At the PET-OMat-S (machine-learned potential) level, La2Cu2GeGa (P-6m2) shows a shear modulus (Hill average) of 20.97 GPa, a Young's modulus (Hill average) of 56.80 GPa, an elastic constant C11 of 108.7 GPa, an elastic constant C12 of 59.98 GPa, an elastic constant C13 of 49.55 GPa and an elastic constant C33 of 70.42 GPa.
According to MACE-MPA-0 (machine-learned potential), BeMgCd₂Se₄ (P-42m) has a shear modulus (Hill average) of 19.24 GPa, a Young's modulus (Hill average) of 51.05 GPa, an elastic constant C11 of 65.02 GPa, an elastic constant C12 of 41.05 GPa, an elastic constant C13 of 40.83 GPa and an elastic constant C33 of 65.53 GPa.
According to MACE-MPA-0 (machine-learned potential), SnPbSe₄O₁₂ (P-1) has a shear modulus (Hill average) of 11.41 GPa, a Young's modulus (Hill average) of 29.56 GPa, a highest zone-centre vibration of the computed cell of 776.0 cm⁻¹, an energy of mixing from SnSe2O6 and PbSe2O6 in the P21/c structure of -1.566 meV/atom, a Poisson's ratio (Hill average) of 0.295 and a longitudinal speed of sound in a polycrystal of 2.939 km/s.
At the rVV10 level, Ca₃CdF₄Cl₄ (Pm) shows a shear modulus (Hill average) of 13.28 GPa, a Young's modulus (Hill average) of 34.27 GPa, a highest zone-centre vibration of the computed cell of 356.7 cm⁻¹, an energy of mixing from CdFCl and CaFCl in the R-3m structure of -4.902 meV/atom and a Poisson's ratio (Hill average) of 0.290.
According to SevenNet-0 (machine-learned potential), Nb₂Ru₆B (Fm-3m) has a shear modulus (Hill average) of 38.77 GPa, a Young's modulus (Hill average) of 110.3 GPa, an elastic constant C11 of 301.4 GPa, an elastic constant C12 of 203.2 GPa, an elastic constant C44 of 33.08 GPa and a Poisson's ratio (Hill average) of 0.422.
At the PET-OMat-S+D3(BJ) (machine-learned potential) level, CsSrBiBr₆ (P312) shows a shear modulus (Hill average) of 3.35 GPa, a Young's modulus (Hill average) of 9.04 GPa, an elastic constant C11 of 21.46 GPa, an elastic constant C12 of 14.25 GPa, an elastic constant C13 of 7.34 GPa and an elastic constant C33 of 7.83 GPa.
According to PET-OMat-S (machine-learned potential), KAgCu2Br4 (I222) has a shear modulus (Hill average) of 4.28 GPa, a Young's modulus (Hill average) of 11.25 GPa, a Poisson's ratio (Hill average) of 0.314, a longitudinal speed of sound in a polycrystal of 1.981 km/s, a transverse speed of sound in a polycrystal of 1.031 km/s and an elastic Debye temperature of 109.8 K.
At the PET-OMat-S (machine-learned potential) level, Mg₄PdCu (I422) shows a shear modulus (Hill average) of 22.81 GPa, a Young's modulus (Hill average) of 60.46 GPa, an elastic constant C11 of 78.93 GPa, an elastic constant C12 of 62.98 GPa, an elastic constant C13 of 33.60 GPa and an elastic constant C33 of 100.8 GPa.
At the PET-OMAD-S+D3(BJ) (machine-learned potential) level, SrCuLaSe₃ (P2₁/m) shows a shear modulus (Hill average) of 25.90 GPa, a Young's modulus (Hill average) of 66.22 GPa, a Poisson's ratio (Hill average) of 0.278, a longitudinal speed of sound in a polycrystal of 3.831 km/s, a transverse speed of sound in a polycrystal of 2.124 km/s and an elastic Debye temperature of 239.6 K.
According to PET-OMAD-S (machine-learned potential), MoGe (P4/nmm) has a shear modulus (Hill average) of 112.2 GPa, a Young's modulus (Hill average) of 280.7 GPa, an elastic constant C11 of 275.9 GPa, an elastic constant C12 of 166.7 GPa, an elastic constant C13 of 127.1 GPa and an elastic constant C33 of 293.9 GPa.
According to MACE-MPA-0 (machine-learned potential), Ta₂W₃Ge (R-3m) has a shear modulus (Hill average) of 86.88 GPa, a Young's modulus (Hill average) of 233.6 GPa, an elastic constant C11 of 381.7 GPa, an elastic constant C12 of 217.8 GPa, an elastic constant C13 of 163.6 GPa and an elastic constant C33 of 399.2 GPa.
At the PET-OMat-S (machine-learned potential) level, ZrMoN₂ (Amm2) shows a shear modulus (Hill average) of 162.8 GPa, a Young's modulus (Hill average) of 407.5 GPa, a Poisson's ratio (Hill average) of 0.252, a longitudinal speed of sound in a polycrystal of 7.830 km/s, a transverse speed of sound in a polycrystal of 4.510 km/s and an elastic Debye temperature of 667.1 K.
At the PET-OMAD-S (machine-learned potential) level, CuBS2 (P21) shows a shear modulus (Hill average) of 40.13 GPa, a Young's modulus (Hill average) of 101.2 GPa, a Poisson's ratio (Hill average) of 0.260, a longitudinal speed of sound in a polycrystal of 5.706 km/s, a transverse speed of sound in a polycrystal of 3.248 km/s and an elastic Debye temperature of 434.8 K.
According to hybrid DFT (HSE06), Ta₂Mn₃Si (R-3m) (remark: doubtful) has a shear modulus (Hill average) of 111.5 GPa, a Young's modulus (Hill average) of 265.2 GPa, an elastic constant C11 of 279.9 GPa, an elastic constant C12 of 56.93 GPa, an elastic constant C13 of 72.60 GPa and an elastic constant C33 of 323.3 GPa.
At the SevenNet-l3i5 (machine-learned potential) level, HgZrPd (P4/nmm) shows a shear modulus (Hill average) of 18.28 GPa, a Young's modulus (Hill average) of 50.29 GPa, an elastic constant C11 of 106.8 GPa, an elastic constant C12 of 72.58 GPa, an elastic constant C13 of 49.60 GPa and an elastic constant C33 of 73.45 GPa.
According to PET-MAD-S 1.6 (machine-learned potential), Ca₄AgAu₃P₄ (Imm2) has a shear modulus (Hill average) of 37.41 GPa, a Young's modulus (Hill average) of 95.06 GPa, a highest zone-centre vibration of the computed cell of 311.0 cm⁻¹, an energy of mixing from CaAuP and CaAgP in the P63/mmc structure of 2.648 meV/atom, a Poisson's ratio (Hill average) of 0.271 and a longitudinal speed of sound in a polycrystal of 4.273 km/s.
According to MACE-MPA-0 (machine-learned potential), RbCd₄P₂As (R-3m) has a shear modulus (Hill average) of 16.42 GPa, a Young's modulus (Hill average) of 42.89 GPa, an elastic constant C11 of 70.82 GPa, an elastic constant C12 of 34.08 GPa, an elastic constant C13 of 21.87 GPa and an elastic constant C33 of 46.49 GPa.
At the hybrid DFT (HSE06) level, Sr₃Ca₅N₄F₄ (Cm) shows a shear modulus (Hill average) of 36.50 GPa, a Young's modulus (Hill average) of 91.38 GPa, a highest zone-centre vibration of the computed cell of 509.0 cm⁻¹, an energy of mixing from Sr2NF and Ca2NF in the Fd-3m structure of 19.28 meV/atom, a Poisson's ratio (Hill average) of 0.252 and a longitudinal speed of sound in a polycrystal of 5.505 km/s.
At the MACE-MPA-0 (machine-learned potential) level, MgScRuCu (F-43m) shows a shear modulus (Hill average) of 39.88 GPa, a Young's modulus (Hill average) of 107.0 GPa, an elastic constant C11 of 142.3 GPa, an elastic constant C12 of 98.10 GPa, an elastic constant C44 of 59.19 GPa and a Poisson's ratio (Hill average) of 0.342.
At the PET-MAD-S 1.6 (machine-learned potential) level, Ge₂Sn₃ (R3m) shows a shear modulus (Hill average) of 21.09 GPa, a Young's modulus (Hill average) of 55.07 GPa, an elastic constant C11 of 77.99 GPa, an elastic constant C12 of 34.21 GPa, an elastic constant C13 of 28.36 GPa and an elastic constant C33 of 87.87 GPa.
At the DFT (PBEsol) level, Ga₂O₃ (gallia) (R-3) shows a shear modulus (Hill average) of 86.14 GPa, a Young's modulus (Hill average) of 222.0 GPa, an elastic constant C11 of 367.6 GPa, an elastic constant C12 of 149.7 GPa and an elastic constant C13 of 84.98 GPa. In experiments on Ga2O3 (C2/m), the shear modulus is 79.9 GPa (single crystal, resonant ultrasound spectroscopy). In experiments on Ga2O3 (β, C2/m), the Young's modulus is 261 GPa (single crystal, thin suspended crystal, nanomechanical resonator).
According to PET-OMAD-S (machine-learned potential), HgMg₄Se₄Te (Imm2) has a shear modulus (Hill average) of 12.42 GPa, a Young's modulus (Hill average) of 34.02 GPa, a Poisson's ratio (Hill average) of 0.370, a longitudinal speed of sound in a polycrystal of 3.697 km/s, a transverse speed of sound in a polycrystal of 1.681 km/s and an elastic Debye temperature of 185.8 K.
At the optB88-vdW level, MgGeTe₂ (R-3m) shows a shear modulus (Hill average) of 31.61 GPa, a Young's modulus (Hill average) of 78.47 GPa, an elastic constant C11 of 88.39 GPa, an elastic constant C12 of 24.08 GPa and an elastic constant C13 of 36.63 GPa.
According to PET-MAD-S 1.6 (machine-learned potential), Ga2AlBAs4 (R3m) has a shear modulus (Hill average) of 50.11 GPa, a Young's modulus (Hill average) of 123.4 GPa, an elastic constant C11 of 142.6 GPa, an elastic constant C12 of 43.53 GPa, an elastic constant C13 of 34.23 GPa and an elastic constant C33 of 180.6 GPa.